Calculated properties

* TiZn6(0001) slab [R-3m], 20.7-Å-thick slab: DFT (r2SCAN) work function 3.90 eV
* MgGa5 [C2/m], neutral B interstitial, 36-atom cell, Mg-rich: DFT (LDA) (remark: doubtful: it includes the strain energy of another functional's geometry) formation energy 1.44 eV
* CaIr2Si [I41/amd], neutral point defect V_Ca, periodic cell with 32 atoms: DFT (r2SCAN) mean outward shift of the defect site's first shell of neighbours -0.084 Å, largest shift of a host atom 0.586 Å
* ScFe4Si2(001) slab [P42/mnm], 9.3-Å-thick slab: HISS (remark: doubtful: it includes the strain energy of another functional's geometry) surface energy 1.47 J/m2
* silver(II,III) oxide [P21/c]: vdW-DF-C09 volume 12.7 Å³/atom [lab value: volume = 12.84 Å³/atom (diffraction)]
* Fe2Al [I4/mmm]: DFT-PBEsol (remark: doubtful: it relaxed to a cell whose proportions differ from the given one's by over 8%) lowest optical phonon at the zone centre (negative if imaginary) 241.8 cm⁻¹
* Zr3NbO [R-3m]: hybrid DFT (HSE06) density of states within about 0.4 eV of the Fermi level 0.527 states/eV per atom
* CuMnBr6 [C2/m]: rVV10 density of states within about 0.4 eV of the Fermi level 0.574 states/eV per atom, spin polarisation near the Fermi level 32.11 %, largest spin moment on one atom 2.912 μB
* Cs3CuF6 [P-1], point defect Cl_F (site 3 of 3), sublattice concentration 1/18: PBE0 computed widest gap near the Fermi level 3.961 eV, computed gap between filled and empty levels 3.841 eV, net spin moment of the cell 6 μB, largest spin moment on one atom 1.210 μB
* ordered Cd0.75Hg0.25Se(010) slab [Pmc21], 14.9-Å-thick slab: DFT (r2SCAN) ionization potential 5.88 eV
* ScHfCoCu [F-43m]: DFT-PBEsol density of states within about 0.4 eV of the Fermi level 0.774 states/eV per atom, spin polarisation near the Fermi level -0.41 %, largest spin moment on one atom 0.077 μB
* Y4FeZn3 [P4/mmm], point defect Mg_Zn (14-fold site), sublattice concentration 1/12: DFT-PBEsol (remark: doubtful) net spin moment of the cell 3.607 μB
* Nb4NiInC2 [P-6m2], (11-20) surface, 7.8 Å film: DFT (r2SCAN) surface energy 2.42 J/m2
* PbBrI [R-3m], point defect Te_I, sublattice concentration 1/8: r2SCAN+rVV10 (remark: doubtful) lattice constant c 40.06 Å
* Ru2Ir2CuAl3(10-10) slab [R-3m], 6.1-Å-thick slab: hybrid DFT (HSE06) work function 4.66 eV
* Au7Ag6(10-11) slab [R-3m], 4.6-Å-thick slab: DFT (r2SCAN) mean distance to the nearest neighbour 2.760 Å, distance between the film's outermost nuclei 3.729 Å, shortest distance between two atoms 2.704 Å
* PtIn2 [Fm-3m], point defect Cr_In, sublattice concentration 1/16: DFT (r2SCAN) (remark: doubtful: a missing or small moment may come from starting with too little spin, or none) substitution energy 2.94 eV
* Pt2AgGa2(100) slab [P4/mbm], 7.4-Å-thick slab: TASK (remark: doubtful) work function 4.55 eV
* paratellurite (tellurium dioxide), point defect Ir_Te, 6.25% Ir substitution: DFT (r2SCAN) lattice constant a 4.841 Å, lattice constant c 7.464 Å, mean distance from the doped site to its 4 nearest neighbours 1.958 Å, change in volume per atom -3.260 %
* MgYPd5P2 [P4/mmm], point defect Ni_Pd (14-fold site), sublattice concentration 1/20: MACE-MPA-0 (machine-learned potential) substitution energy 0.93 eV
* ordered AlAs0.5Sb0.5 [R-3m]: DFT (r2SCAN) transverse speed of sound in a polycrystal 2.747 km/s, elastic Debye temperature 331.9 K
* CrMo3C2N2(11-20) slab [P3m1], 7.0-Å-thick slab: DFT (LDA) magnetic moment 0.00 μB/atom
* TeSeF [P-1]: HSE06+D3(BJ) computed widest gap near the Fermi level 0.356 eV, computed gap between filled and empty levels 0.356 eV
* Mg8Pd19AuP8 [I4/mmm]: hybrid DFT (HSE06) density of states within about 0.4 eV of the Fermi level 0.166 states/eV per atom